r2SCAN+rVV10 predicts that rock-salt UO has a V/N of 14.3 Å3/atom. When UO (Fm-3m) is measured, the volume is 14.89 Å³/atom (diffraction).
BEEF-vdW, with its ensemble's spread predicts that CsCl-type TlCl has a formation enthalpy of -1.15 eV per atom. As measured, it has a formation enthalpy of -204.1 kJ/mol, or -1.058 eV/atom (298 K).
rVV10 predicts that TiCl₄ in P2₁/c has a formation enthalpy of -1.77 eV per atom.
r2SCAN+rVV10 gives ZnMn₂O₄ in I4₁/amd a μ_spin(Mn) of 3.23 μB.
rev-vdW-DF2 predicts that K3Cr2P3S12 in P21/c (remark: it relaxed far from the starting structure) has a computed direct band gap of 1.53 eV.
DFT-HSE06 predicts that Cu₂ZnSnSe₄ in I-42m has a computed band gap of 0.69 eV. Measurements on Cu2ZnSnSe4 (tetragonal, I-4) find a band gap of 1.0 eV.
revPBE+D3 gives A15 Cr₃Ga an a of 4.529 angstrom. In experiments on it, a = 4.645 Å (Cr3Si type).
vdW-DF-cx predicts that α-ThC₂ has an a of 6.681 angstrom, a b lattice parameter of 4.226 angstrom, a c-axis lattice parameter of 6.664 angstrom and a unit cell parameter beta of 103.88 degrees. As measured, ThC2 (C2/c) has a = 6.691, b = 4.231, c = 6.744 Å (monoclinic C2/c, powder, on the paper's own axes).
revPBE gives β-FeB a formation enthalpy of -0.35 eV per atom. As measured, FeB (Pnma) has a formation enthalpy of -17 kcal/mol (298 K).
PBE+D3 gives pyrite-type NiS2 in Pa-3 (remark: D3 may have made this false; in its own antiferromagnetic order) a magnetic moment of 0.00 μ_B/atom.
DFT-PBE predicts that cristobalite-type BPO₄ in I-4 has a formation enthalpy of -2.28 eV per atom.
revTPSS gives UN in Fm-3m an a of 4.832 angstrom. Measurements on it find a = 4.88 Å (face-centred cubic).
LAK predicts that spinel Sn₃N₄ in Fd-3m (single point on the r2SCAN geometry) has a computed band gap of 1.35 eV. In the lab, it shows a band gap of 1.55 eV (γ, spinel).
SCAN predicts that willemite-type Zn₂GeO₄ has an a of 14.243 angstrom and a c-axis lattice parameter of 9.509 angstrom. Experimentally, Zn2GeO4 (R-3) has a = 14.27, c = 9.581 Å (diffraction).
revTPSS gives rock-salt KH a formation enthalpy of -0.26 eV per atom. In experiments on KH (Fm-3m), the formation enthalpy is -14.5 kcal/mol (single crystal).
DFT (LDA) predicts that powellite (CaMoO₄) has an ω_max(Γ) with LO-TO splitting of 915 cm-1.
r2SCAN+D3 predicts that ZnB12O14(OH)10 in P21/c has a V/N of 8.7 Å3/atom. In experiments on ZnB12O14(OH)10 (P21/c), the volume is 8.94 Å³/atom (296 K, diffraction).
PBE+D3 gives brucite Mg(OH)₂ in P-3m1 (remark: the highest of several in any direction) an ω_LO(q → 0) of 3744 cm-1.
PBEsol, Reuss's bound at 300 K, on the crystal relaxed again in that predicts that CrAs in Pnma has a bulk modulus K of 113 GPa.
revPBE+D3 predicts that YbCd6 in I23 has a formation enthalpy of -0.20 eV per atom.
DFT-HSE06 gives 2H-WSe₂ a computed direct band gap of 2.04 eV. When it is measured, the smallest direct gap is 1.69 eV (0 K, reflectance of the A exciton).
r2SCAN+U+rVV10 with independent particles and HSE06's gap, where absorption reaches 1 per μm predicts that FeOCl in Pmmn (at the r2SCAN+U+rVV10 geometry) has a computed optical band gap of 3.28 eV. In the lab, FeOCl (Pmmn) shows a band gap of 1.9 eV.
DFT-HSE06 gives zinc-blende BP in F-43m (remark: without LO-TO splitting) a highest optical phonon frequency at Γ of 843 cm-1. In experiments on it, the highest zone-centre phonon is 794 cm⁻¹ (zinc blende, 300 K, Raman scattering).
DFT-HSE06 gives Na₇Co₂O₆ in C2/c a V/N of 14.3 Å3/atom. Experimentally, it has a volume of 14.47 Å³/atom (diffraction).